Task: estimate the r2SCAN meta-GGA result for a Fe dopant on a Ru site in ZnCoRuTa (space group No. 216) (site fraction 1/8).
Answer: lattice constant a 5.991 Å, mean distance from the doped site to its 8 nearest neighbours 2.548 Å and change in volume per atom -0.953 %

Task: estimate the r2SCAN meta-GGA result for InNi5Te (space group No. 123).
Answer: lattice constant a 3.731 Å and lattice constant c 7.024 Å

When BeNaSb (P63/mmc) is measured, a = 4.144, c = 9.32 Å (single crystal, powder and single-crystal diffraction) and the density is 3.71 g/cm³ (Ni2In type, directly measured density).
Task: estimate the HSE06 hybrid DFT result for BeNaSb (space group No. 194).
Answer: lattice constant a 4.142 Å, lattice constant c 9.318 Å, density 3.689 g/cm³, mean distance to the nearest neighbour 2.707 Å and shortest distance between two atoms 2.391 Å

Task: estimate the HSE06 hybrid DFT result for a Si dopant on a Sn site in SnS2 (space group No. 227) (with 12.5% silicon).
Answer: lattice constant a 10.32 Å, mean distance from the doped site to its 6 nearest neighbours 2.342 Å and change in volume per atom -3.135 %

Task: estimate the r2SCAN meta-GGA result for Cu2AgNi (space group No. 139).
Answer: lattice constant a 3.754 Å, lattice constant c 7.144 Å, density 9.687 g/cm³, mean distance to the nearest neighbour 2.591 Å and shortest distance between two atoms 2.591 Å

Q: What does r2SCAN meta-GGA give for an Au dopant on a Pt site (site 1 of 2) in Cu3Pt4 (space group No. 146) (site fraction 1/16)?
A: The lattice constant a is 7.142 Å, the lattice constant c is 6.613 Å, the mean distance from the doped site to its 12 nearest neighbours is 2.728 Å and the change in volume per atom is 0.539 %.

Q: What does r2SCAN meta-GGA give for Au2PdTi (space group No. 59)?
A: The lattice constant a is 4.734 Å, the lattice constant b is 5.489 Å, the lattice constant c is 4.974 Å, the density is 14.09 g/cm³, the mean distance to the nearest neighbour is 2.739 Å and the shortest distance between two atoms is 2.733 Å.

Experimentally, AsS (α, P21/c) has a density of 3.5 g/cm³ (298 K).
Task: estimate the rVV10 result for AsS (space group C2/m).
Answer: lattice constant a 12.92 Å, lattice constant b 3.453 Å, lattice constant c 4.391 Å, density 3.654 g/cm³, mean distance to the nearest neighbour 2.338 Å and mean distance from S to its 2 nearest neighbours 2.338 Å

Task: estimate the r2SCAN meta-GGA result for AlAgGeSe4 (space group No. 82).
Answer: lattice constant a 5.852 Å and lattice constant c 10.40 Å

Q: What does DFT (PBEsol) give for a Ni dopant on a Co site in Al2CoMn2B2 (space group No. 65) (site fraction 1/5)?
A: The lattice constant a is 2.847 Å, the lattice constant b is 16.75 Å, the lattice constant c is 2.812 Å, the mean distance from the doped site to its 8 nearest neighbours is 2.447 Å and the change in volume per atom is 0.351 %.

Q: What does rVV10 give for a Sb dopant on a Se site (2-fold site) in PtTeSe4 (space group No. 12) (site fraction 1/24)?
A: The lattice constant a is 12.35 Å, the lattice constant b is 3.929 Å, the lattice constant c is 7.170 Å, the mean distance from the doped site to its 2 nearest neighbours is 2.740 Å and the change in volume per atom is 0.646 %.

Experiment gives Ir4In2EuGe4 (I-42m) a = 6.902, c = 8.715 Å.
Q: What does DFT (PBEsol) give for Ir4In2EuGe4 (space group No. 121)?
A: The lattice constant a is 6.901 Å, the lattice constant c is 8.702 Å, the density is 11.55 g/cm³, the mean distance to the nearest neighbour is 2.505 Å and the shortest distance between two atoms is 2.360 Å.

Task: estimate the HSE06 hybrid DFT result for Sr4SbAsBr2 (space group No. 11).
Answer: lattice constant a 9.198 Å, lattice constant b 4.664 Å, lattice constant c 13.25 Å, density 4.131 g/cm³, mean distance to the nearest neighbour 3.167 Å and β of the conventional cell 91.43 °

Task: estimate the r2SCAN meta-GGA result for an Ir dopant on a Pt site (next to 8 Pt and 4 W) in NiPt6W (space group No. 123) (site fraction 1/24).
Answer: lattice constant a 3.915 Å, lattice constant c 7.711 Å, mean distance from the doped site to its 12 nearest neighbours 2.736 Å and change in volume per atom -0.239 %

Q: What does r2SCAN meta-GGA give for a W dopant on a vanadium site in AlCuV (space group No. 129) (site fraction 1/8)?
A: The lattice constant a is 3.084 Å, the lattice constant c is 8.427 Å, the mean distance from the doped site to its 14 nearest neighbours is 2.779 Å and the change in volume per atom is 1.037 %.

Q: What does r2SCAN meta-GGA give for a Re dopant on a Ga site (6-fold site) in Ga2GeO5 (space group No. 58) (site fraction 1/8)?
A: The lattice constant a is 8.070 Å, the lattice constant b is 8.278 Å, the lattice constant c is 5.973 Å, the mean distance from the doped site to its 6 nearest neighbours is 2.067 Å and the change in volume per atom is 1.509 %.